Computed values

Within PBEsol, Co$_{2}$Nb$_{3}$Ge$_{4}$ (#12) (remark: without LO-TO splitting) is found to have a top optical phonon of 335 cm-1.
Experimentally, Cl (Cmce) at ambient pressure has a highest zone-centre phonon of 539 cm⁻¹ (Raman spectroscopy). Cl (Cmce) (at 1.5 GPa) was studied in rev-vdW-DF2 (remark: without LO-TO splitting), where its top optical phonon equals 449 cm-1.
NiW$_{3}$ (#225) was studied in PET-OMat-S (machine-learned potential) (remark: without LO-TO splitting), where its top optical phonon equals 183 cm-1.
Within PBEsol, HgPbTe$_{2}$ (#115) (remark: without LO-TO splitting) is found to have a top optical phonon of 117 cm-1.
LuOH (#216) was studied in r2SCAN (remark: without LO-TO splitting), where its top optical phonon equals 1145 cm-1.
Within PET-OMat-S (machine-learned potential), TiRu2Pt (P4/mmm) (remark: without LO-TO splitting) is found to have a top optical phonon of 214 cm-1.
Within MACE-MPA-0 (machine-learned potential), BaLi$_{2}$O$_{2}$ (#141) (remark: without LO-TO splitting) is found to have a top optical phonon of 734 cm-1.
Within MACE-MPA-0 (machine-learned potential), Ti$_{3}$VPt$_{2}$Si$_{3}$ (#156) (remark: without LO-TO splitting) is found to have a top optical phonon of 302 cm-1.
BaLaCoRuO$_{6}$ (#82) was studied in MACE-MPA-0 (machine-learned potential) (remark: without LO-TO splitting), where its top optical phonon equals 575 cm-1.
CaPt$_{2}$ZnSi (#129) was studied in PBEsol (remark: without LO-TO splitting), where its top optical phonon equals 410 cm-1.
Sn4HgSe5 (I4/m) was studied in PET-OMat-S (machine-learned potential) (remark: without LO-TO splitting), where its top optical phonon equals 118 cm-1.
Cr$_{2}$Ir$_{3}$ (#139) was studied in SevenNet-l3i5 (machine-learned potential) (remark: without LO-TO splitting), where its top optical phonon equals 294 cm-1.
Within SevenNet-0+D3(BJ) (machine-learned potential), In$_{6}$AlSb$_{7}$ (#146) (remark: without LO-TO splitting) is found to have a top optical phonon of 281 cm-1.
CSe$_{2}$ (#64) was studied in HSE06+D3 (remark: without LO-TO splitting), where its top optical phonon equals 1336 cm-1.
Hf$_{2}$Ta$_{3}$N$_{4}$ (#164) was studied in PET-OMat-S (machine-learned potential) (remark: without LO-TO splitting), where its top optical phonon equals 547 cm-1.
WAs4 (C2/c) was studied in SevenNet-0 (machine-learned potential) (remark: doubtful: it relaxed to a cell whose proportions differ from the given one's by over 8%; without LO-TO splitting), where its top optical phonon equals 237 cm-1.
Within SevenNet-l3i5 (machine-learned potential), MnCu$_{3}$Te$_{2}$Se$_{2}$ (#35) (remark: without LO-TO splitting) is found to have a top optical phonon of 254 cm-1.
Within PET-MAD-S 1.6 (machine-learned potential), MgAgHg$_{2}$Te$_{4}$ (#40) (remark: without LO-TO splitting) is found to have a top optical phonon of 251 cm-1.
Within PET-OMat-S (machine-learned potential), CsTlIn$_{2}$Cl$_{4}$ (#10) (remark: without LO-TO splitting) is found to have a top optical phonon of 146 cm-1.
Within MACE-MPA-0 (machine-learned potential), SnSi$_{3}$S$_{8}$ (#5) (remark: without LO-TO splitting) is found to have a top optical phonon of 490 cm-1.
Within LDA, Ca$_{2}$Au$_{2}$STeF$_{2}$ (#99) (remark: without LO-TO splitting) is found to have a top optical phonon of 323 cm-1.
Within HSE06+D3(BJ), C$_{34}$H$_{24}$Te$_{2}$ (#15) (remark: without LO-TO splitting) is found to have a top optical phonon of 3229 cm-1.
Within MACE-MPA-0 (machine-learned potential), Hf$_{4}$AlCN$_{4}$ (#107) (remark: without LO-TO splitting) is found to have a top optical phonon of 574 cm-1.
Zr$_{2}$NiRu (#26) was studied in MACE-MPA-0 (machine-learned potential) (remark: without LO-TO splitting), where its top optical phonon equals 169 cm-1.